Computed values

r2SCAN meta-GGA run on CuSnO2 [I4mm] finished: density of states within about 0.2 eV of the Fermi level = 0.537 states/eV per atom, mean Fermi velocity = 3.124 10⁵ m/s
DFT (PBE) run on K4SnS4 [P-43m] finished: lattice constant a = 6.579 Å, density = 2.352 g/cm³, mean distance to the nearest neighbour = 2.793 Å, shortest distance from Sn to its first shell of neighbours = 2.433 Å, longest distance from Sn to its first shell of neighbours = 2.433 Å
rev-vdW-DF2 run on GeSb2S4, 2D sheet, using the GeSb2Se4 cell parameters (remark: doubtful) finished: density of states within about 0.2 eV of the Fermi level = 0.145 states/eV per atom
DFT (PBE) run on ZrN2 [Fm-3m], at 6 GPa finished: volume = 11.6 Å³/atom
DFT-LDA run on AlN, using the GaN cell parameters finished: computed smallest direct gap = 3.782 eV [experimental value: unstrained AlN (P63mc): band gap = 6.3 eV (direct)]
DFT (PBE) run on NiSi2 [Fm-3m], at 4.5 GPa finished: density of states within about 0.2 eV of the Fermi level = 0.292 states/eV per atom, mean Fermi velocity = 6.727 10⁵ m/s
PBE+rVV10L run on CdCl2-type CoCl2, uniaxial [11-20] strain of -1.6% finished: largest spin moment on one atom = 2.520 μB [experimental value: unstrained CoCl2 (R-3m): ordered moment = 3 μB (for Co, neutron diffraction)]
SevenNet-l3i5 (machine-learned potential) run on CaSb2TiS6 [R3] finished: bulk modulus = 27 GPa
PET-OMat-S (machine-learned potential) run on HfSn3O8 [Pmmm], +3% biaxial strain in the (010) plane finished: energy relative to the unstrained cell = 30.96 meV/atom, mean in-plane stress, positive in tension = 12.23 GPa
DFT (PBE) run on Ga2AlP3 [Imm2], under +4.5% shear between [001] and [100] finished: lowest optical phonon at the zone centre (negative if imaginary) = 100.8 cm⁻¹, mean electronic relative permittivity = 9.760
r2SCAN meta-GGA run on PbSc4Te7 [P-3m1] finished: hole mass (harmonic mean over directions) = 0.443 m_e
PET-OMat-S (machine-learned potential) run on ZrSi3C2Ge2 [P3m1] (remark: without LO-TO splitting) finished: highest zone-center phonon = 709 cm-1
MACE-MPA-0 (machine-learned potential) run on Ga2O3 [P-3m1] finished: volume = 11.4 Å³/atom [experimental value: Ga2O3 (C2/m): volume = 10.44 Å³/atom (273 K, diffraction)]
DFT (PBEsol) run on TiGeO4 [P2_1/c] finished: electron effective mass = 1.12 m_e
GFN1-xTB (tight binding) run on ordered MoS0.25Se1.75 [Pm], (001) in-plane biaxial strain of +1.5% (remark: doubtful: it relaxed to a cell whose proportions differ from the given one's by over 8%) finished: hole mass (harmonic mean over directions) = 1.234 m_e, energy relative to the unstrained cell = 4.366 meV/atom, mean in-plane stress, positive in tension = 2.266 GPa
DFT (PBEsol) run on rock-salt LiCl finished: mean electronic relative permittivity = 3.073, long-wavelength refractive index (mean over directions) = 1.753, birefringence (extraordinary less ordinary index) = 0.000 [experimental value: electronic permittivity = 2.78, refractive index = 1.662 (at 589 nm, 298 K)]
r2SCAN meta-GGA run on Sr2Mn2O5 [Pbam], +1.5% biaxial strain in (010), no Poisson relaxation (remark: not the ground state) finished: largest spin moment on one atom = 3.657 μB, energy relative to the unstrained cell = 4.734 meV/atom, mean in-plane stress, positive in tension = 4.272 GPa [experimental value: Sr2Mn2O5 (Pbam): ordered moment = 3.44 μB (for Mn, at 20 K, by neutron diffraction, on a powder)]
HSE06@PBE run on Mo2SSe2Te [P21/m], -1.2% biaxial strain in the (001) plane finished: computed smallest direct gap = 1.655 eV
MS2 run on Sn5SiGe6 [P3m1] finished: computed band gap = 0.00 eV
revPBE run on Li2MgPb [Fm-3m] finished: computed band gap = 0.00 eV
DFT (PBE) run on Al, (110) in-plane biaxial strain of -1.2% finished: density of states at the Fermi level = 0.404 states/eV per atom, mean Fermi velocity = 14.34 10⁵ m/s, energy relative to the unstrained cell = 0.713 meV/atom, mean in-plane stress, positive in tension = -1.067 GPa
WC run on Sc5InN6 [C2/m], -1% biaxial strain in the (100) plane finished: energy relative to the unstrained cell = 3.291 meV/atom, mean in-plane stress, positive in tension = -4.651 GPa
PET-OMat-S (machine-learned potential) run on TaNbO5 [Pmn21], +3% biaxial strain in the (001) plane finished: volume = 14.9 Å³/atom
DFT (PBE) run on CuPt-ordered In0.5Ga0.5Sb [R3m], uniaxial [0001] strain of -1.2% finished: energy relative to the unstrained cell = 1.075 meV/atom, uniaxial stress, positive in tension = -0.828 GPa